DFT results

PbZnTe2 in P-4m2
functional: PBE
remark: doubtful: the cell is unstable against strain in DFT
elastic constant C11: 40.87 GPa
elastic constant C12: 18.68 GPa
elastic constant C13: 28.93 GPa
elastic constant C33: 52.82 GPa
elastic constant C44: -11.78 GPa

La2Cu2Mg in P4/mbm
functional: PBE
density: 5.731 g/cm³
mean distance to the nearest neighbour: 2.940 Å
lattice constant a: 7.930 Å
lattice constant c: 3.955 Å
mean distance from the Mg site to its 12 nearest neighbours: 3.413 Å
lab value: a = 7.921, c = 3.963 Å (X-ray diffraction)

GeBiSb3Se7 in P3m1
functional: SCAN
remark: doubtful: it includes the strain energy of another functional's geometry
formation energy: -0.24 eV per atom

Hf3S4Se2, 2D sheet, biaxial strain ε∥ = +1.5%
functional: r2SCAN
computed band gap: 1.51 eV